Calculated properties

[r2SCAN meta-GGA] PdLi₂GeO₄ (Pnnm, no. 58): atomic volume = 9.5 Å3/atom
[HSE06+D3] Si₂H₂S₃ (Pnma, no. 62): atomic volume = 18.8 Å3/atom
[r2SCAN meta-GGA] Al₂Ti₃Si₄ (Amm2, no. 38): atomic volume = 14.7 Å3/atom
[r2SCAN meta-GGA] Ga₃IrNi₂ (Cmmm, no. 65): atomic volume = 15.0 Å3/atom
[r2SCAN meta-GGA] Nb₄Na₂O₅Cl₂ (I4/mmm, no. 139): atomic volume = 15.2 Å3/atom
[r2SCAN meta-GGA] Zn₄Ru₃₀MgSi (C2/m, no. 12): atomic volume = 13.6 Å3/atom
[HSE06 hybrid DFT] Ba₆SbB₃O₉ (I4/mcm, no. 140): atomic volume = 18.5 Å3/atom
[HSE06+D3] Zn₄S₄HCl (Pmn2₁, no. 31): atomic volume = 19.1 Å3/atom
[r2SCAN+rVV10] SnHf₁₈NiBe₁₇Cs₂Te₁₇ (C2, no. 5): atomic volume = 25.1 Å3/atom
[r2SCAN+rVV10] In₂Mg₃Te₄ (P3̄m1, no. 164): atomic volume = 33.1 Å3/atom
[r2SCAN meta-GGA] Sc3ZnC (Pm-3m): atomic volume = 18.1 Å3/atom
[r2SCAN meta-GGA] FeNbLiSi (F4̄3m, no. 216): atomic volume = 12.1 Å3/atom
[r2SCAN meta-GGA] Mn6SiB2 (Immm): atomic volume = 10.5 Å3/atom
[r2SCAN meta-GGA] Mn₂GeO₆ (P4₂/mnm, no. 136): atomic volume = 9.2 Å3/atom
[r2SCAN+rVV10] GaCl₂F (P1̄, no. 2): atomic volume = 20.6 Å3/atom
[r2SCAN meta-GGA] Bi2O3 (I213), no spin: atomic volume = 18.1 Å3/atom; vs measured: Bi2O3 (P-421c): volume 16.91 Å³/atom (diffraction)